rev-vdW-DF2 predicts that RuO$_{4}$ in C2/c has a lowest zone-center optical phonon frequency (negative if imaginary) of -37.21 1/cm.
HSE06 gives In$_{3}$NAsSb in Cm a computed VBM–CBM gap of 0.0 eV.
LDA gives BaAs2Sb in C2/m an atomic volume of 29 A^3/atom.
SCAN gives high-cristobalite AlPO$_{4}$ a heat of formation of -2.9 eV atom⁻¹. In the lab, AlPO4 (phase not stated) shows a formation enthalpy of -1733.8 kJ/mol (single crystal, 298 K).
vdW-DF-cx predicts that Y$_{3}$AgZn$_{3}$Si$_{2}$ in P$\bar{6}$2m has an electronic density of states near the Fermi level (within about 0.2 eV) of 0.280 states/eV per atom.
GGA-PBEsol gives Rb$_{2}$CaCl$_{2}$I$_{2}$ in I4/mmm (+2% biaxial strain parallel to (001), zero out-of-plane strain) (remark: without LO-TO splitting) a highest Γ-point phonon frequency of 239 1/cm.
r2SCAN+SOC predicts that Ta$_{2}$Co in I4/mcm (-2% (001) biaxial strain) has an atomic volume of 15 A^3/atom. When unstrained Ta2Co (I4/mcm) is measured, the volume is 15.49 Å³/atom (diffraction).
SevenNet-l3i5 (machine-learned potential) predicts that Li$_{3}$SbS$_{4}$ in I$\bar{4}$2m has a maximum zone-centre phonon frequency ω$_{max}$ of the modelled cell of 380.0 1/cm.